Formula & Space group & System & measured & Method & Remark & Result \\
\hline
Mg3V2O8 & Cmce & Ge substituting for V, 1 in 4 & - & DFT-r2SCAN & - & substitution energy 5.09 eV \\
YHo2Cs3Se6 (yttrium holmium cesium selenide) & No. 12 & - & - & PET-OMat-S+D3(BJ) (machine-learned potential) & not the ground state & incompressibility 38 GPa \\
(110)-oriented Ti2NbCN2 surface & No. 107 & slab thickness = 10.7 Å & - & HSE12+SOC & - & electronic density of states near the Fermi level (within about 0.2 eV) 0.257 states/eV per atom \\
SrCaHgP2 & Cmc21 & neutral P-on-Hg antisite, 30-atom cell, from the pure elements & - & r2SCAN+D3(BJ) & - & defect formation enthalpy ΔH_f 1.68 eV \\
Sr2Cu intermetallic & No. 139 & (110) facet, slab thickness = 8.0 Å & - & DFT-HSE06 & - & computed energy band gap 0.00 eV \\
BaTi2AlO6 (barium titanium aluminum oxide) & No. 8 & neutral hydrogen in an interstitial position (H_i), 30-atom simulation cell & - & DFT-HSE06 & - & computed largest energy gap near the Fermi level 1.444 eV; net spin magnetisation per cell 2 μB \\
SrPd3Au2 intermetallic & No. 191 & lanthanum on the strontium site (La_Sr), site fraction 1/6 & - & DFT-PBEsol & - & electronic density of states near the Fermi level (within about 0.4 eV) 0.556 states/eV per atom \\
Ti4Si2CN & P-3m1 & Al substituting for Si, 1 in 8 & - & DFT-PBEsol & - & substitution energy 0.40 eV \\
ordered Zr0.75Ti0.25Te2 & - & arsenic on the tellurium site (As_Te) (next to 1 Ti and 2 Zr) in a sheet, site fraction 1/24 & - & DFT-PBEsol & - & WF 4.91 eV \\
ZrMnZnCu3 intermetallic & No. 160 & - & - & DFT-HSE06 & - & net magnetization 0.66 Bohr magnetons per atom \\
Ti3Ag4 intermetallic & No. 139 & - & - & DFT-HSE06 & - & net magnetization 0.11 Bohr magnetons per atom \\
Fe2P2O7 & - & (010) film, about 12 Å thick, with Co for the outermost Fe & - & DFT-r2SCAN & - & E_vac − E_CBM 4.25 eV \\
(010)-oriented Y6P5As surface & No. 12 & slab thickness = 17.9 Å & - & HSEsol & doubtful: it includes the strain energy of another functional's geometry & surface energy σ 1.71 J/m2 \\
La3ScO6 (lanthanum scandium oxide) & No. 38 & neutral scandium-on-lanthanum antisite (Sc_La) (site 2 of 2), 30-atom supercell, referenced to the pure elements & - & optB86b-vdW & doubtful: it includes the strain energy of another functional's geometry & defect formation enthalpy ΔH_f 0.86 eV \\
La2Zn3Al6 intermetallic & No. 189 & - & - & mBEEF & - & electronic density of states near the Fermi level (within about 0.4 eV) 0.286 states/eV per atom \\
Ti4CoZn3 intermetallic & No. 123 & - & - & DFT-PBEsol & - & electronic density of states near the Fermi level (within about 0.4 eV) 0.912 states/eV per atom \\
Sn2MnTe4 & C2/m & (100) surface, 13.5 Å film & - & MACE-MPA-0 (machine-learned potential) & - & surface energy σ 0.24 J/m2 \\
c-silicon & - & substitutional fluorine dopant (F_Si), site fraction 1/32 & undoped Si (diamond cubic, Fd-3m): band gap = 1.12 eV (300 K, absorptance spectroscopy with Tauc analysis) & evGW0@r2SCAN & - & computed largest energy gap near the Fermi level 0.387 eV; computed energy separation between the highest filled and lowest empty states 0.387 eV \\
WMo2Co2 intermetallic & No. 107 & - & - & EAM (force field) & without LO-TO splitting & highest Γ-point phonon frequency 232 cm-1 \\
NbPtS3Se & No. 6 & - & - & r2SCAN+D3(BJ) & - & electronic density of states near the Fermi level (within about 0.4 eV) 0.392 states/eV per atom; isotropic shear modulus μ (Hill approximation) 31.33 GPa; Young's modulus (Voigt–Reuss–Hill average) 76.23 GPa; VRH Poisson's ratio 0.217 \\
CsAgTeS3 & No. 14 & - & - & DFT-PBEsol & - & shortest interatomic distance d_min 2.381 Å \\
CoPtCu & I4mm & - & - & DFT-PBEsol & - & formation energy from the elements 0.01 eV per atom \\
tristrontium silicate & No. 130 & indium on the strontium site (In_Sr) (6-fold site), site fraction 1/12 & - & DFT-HSE06 & - & computed largest energy gap near the Fermi level 1.846 eV; computed energy separation between the highest filled and lowest empty states 1.325 eV; net spin magnetisation per cell 1 μB; largest atomic spin magnetic moment 0.175 μB \\
TiPd3 intermetallic & No. 139 & - & TiPd3 (P63/mmc): formation enthalpy = -260 kJ/mol, or -0.6737 eV/atom (powder, direct synthesis calorimetry) & r2SCAN-L & doubtful: it includes the strain energy of another functional's geometry & formation energy from the elements -0.56 eV per atom \\